First-principles data

When In2AlAs3 (P3m1) is calculated with DFT-r2SCAN, the computed Eg^dir is 0.689 eV.
As measured, CdIn2Te4 (I-42m) has a highest zone-centre phonon of 169 cm⁻¹ (infrared reflectivity). When defect chalcopyrite cadmium indium telluride is calculated with DFT-PBEsol (remark: without LO-TO splitting), the highest optical phonon frequency at Γ is 174 cm-1.
We ran DFT-PBE on Sc2CdSnO6 (P-6m2) and found that its volume is 13.8 Å^3/atom.
When Ge3Si3N8 (Imm2) (-2.25% biaxial strain in the (001) plane, other dimensions held) is calculated with DFT-PBEsol, the computed VBM–CBM gap is 2.18 eV.
We ran DFT (LDA) on Mo2O3S3 (C2/m) and found that its N(E) within ~0.2 eV of EF is 0.362 states/eV per atom.
We ran DFT-PBE on zincblende SiGe and found that its G_Hill is 55.32 GPa, its E_VRH is 133.1 GPa and its energy per atom referenced to the Pmc21 structure is 9.24 meV atom⁻¹.
We ran BLYP on Ti2Nb2VN5 (I4mm) (-2% biaxial strain in the (100) plane) (remark: doubtful) and found that its strain energy is 11.80 meV atom⁻¹.
When SrTi2GeO6 (P4/mmm) (at 4 GPa) is calculated with DFT-PBEsol, the computed Eg^dir is 2.194 eV.
When Ti3PtPd2Ge3 (Amm2) is calculated with MACE-MPA-0 (machine-learned potential), the volume is 15.8 Å^3/atom.
Experimentally, CuCl (P63mc) has a volume of 21.25 Å³/atom (diffraction). We ran DFT-r2SCAN on wurtzite CuCl (P63mc) and found that its volume is 19.2 Å^3/atom.
We ran DFT-HSE06 on CsH2PO4 (P21) (-2.4% biaxial strain in the (001) plane) and found that its computed VBM–CBM gap is 7.28 eV.
When Ta3Nb3Pb2 (R32) (+2.4% biaxial strain in the (0001) plane) is calculated with r2SCAN+rVV10, the N(E) within ~0.2 eV of EF is 0.865 states/eV per atom.
When HfZrSe4 (P-3m1) (+0.75% biaxial strain in the (0001) plane) is calculated with PBE+D3(BJ), the out-of-plane strain normal to (0001) is -0.300 %.
When Ti2SiGe (C2/m) is calculated with revTPSS, the ΔHf is -0.62 eV atom⁻¹.
When Sn5Ge3 (P-43m) (+2.4% biaxial strain in the (001) plane, other dimensions held) is calculated with GFN1-xTB (tight binding), the strain energy is 13.87 meV atom⁻¹ and the average of the two in-plane principal stresses (tension taken as positive) is 2.961 GPa.
When TiGe (Fm-3m) is calculated with DFT-PBEsol, the N(E) within ~0.2 eV of EF is 0.313 states/eV per atom, the mean Fermi velocity ⟨vF⟩ is 3.581 10⁵ m/s, the G_Hill is 29.53 GPa, the E_VRH is 81.90 GPa, the elastic tensor component C11 is 277.6 GPa and the elastic tensor component C12 is 42.11 GPa.